Calculated properties

Within DSH, substitutional vanadium on the silicon site (site 4 of 4) in monoclinic SiO2 in C2, no. 5 (V doping level: 12.5%) is found to have a calculated energy separation between the highest filled and lowest empty states of 8.609 eV, a net spin magnetic moment per cell of 1 μ_B and a max. atomic spin moment ms of 0.830 μ_B.

The neutral hydrogen vacancy (V_H) (site 2 of 3) in monoclinic RbCaH6N3 in C2/c, no. 15 (supercell size: 44 atoms) was studied in HISS, where its calculated energy separation between the highest filled and lowest empty states equals 3.631 eV, its net spin magnetic moment per cell equals 1 μ_B and its max. atomic spin moment ms equals 0.300 μ_B.

Within DD-r2SCANH, substitutional copper on the lead site (Cu_Pb) in trigonal Pb3Ga3Ge2SbO14 in P321, no. 150 (substitution level 1/6) is found to have a calculated energy separation between the highest filled and lowest empty states of 4.029 eV, a net spin magnetic moment per cell of 1 μ_B and a max. atomic spin moment ms of 0.783 μ_B.

triclinic CuWO4 was studied in r2SCAN0 (remark: not the ground state), where its calculated energy separation between the highest filled and lowest empty states equals 4.391 eV and its max. atomic spin moment ms equals 0.822 μ_B. When it is measured, the ordered moment is 0.67 μB (for Cu).

Within HSE06, the neutral cadmium vacancy (V_Cd) (next to 4 Te) in orthorhombic Cd5S2Te3 in Imm2, no. 44 (supercell size: 30 atoms) (remark: doubtful: the run may have ended in a false, metastable or unconverged electronic or spin state) is found to have a calculated energy separation between the highest filled and lowest empty states of 0.000 eV.

trirutile Ta2VO6 was studied in HISS (remark: not the ground state), where its calculated energy separation between the highest filled and lowest empty states equals 2.391 eV and its max. atomic spin moment ms equals 2.404 μ_B.

A neutral H interstitial in LiRuF6 in P312 (24-atom cell) was studied in LDA, where its calculated energy separation between the highest filled and lowest empty states equals 0.000 eV.

Within r²SCAN, the neutral cobalt vacancy (V_Co) (site 3 of 4) in rhombohedral Co2GeSi in R3, no. 146 (supercell size: 32 atoms) is found to have a calculated energy separation between the highest filled and lowest empty states of 0.000 eV.

Within HSE06, the neutral phosphorus self-interstitial (P_i) in tetragonal In4PAsSb2 in I-42m, no. 121 (supercell size: 32 atoms) is found to have a calculated energy separation between the highest filled and lowest empty states of 0.000 eV.

The neutral sulfur vacancy (V_S) (site 3 of 3) in tetragonal Y8S7 in I4/mmm, no. 139 (supercell size: 30 atoms) was studied in vdW-DF2, where its calculated energy separation between the highest filled and lowest empty states equals 0.000 eV.

Within HSE06, the neutral germanium vacancy (V_Ge) (site 2 of 4) in tetragonal SnGe7 in P-4m2, no. 115 (supercell size: 32 atoms) is found to have a calculated energy separation between the highest filled and lowest empty states of 0.000 eV.

Substitutional rhenium on the antimony site (Re_Sb) in rhombohedral SnSb2Te4 in R-3m, no. 166 (substitution level 1/8) was studied in HSE06, where its calculated energy separation between the highest filled and lowest empty states equals 0.000 eV.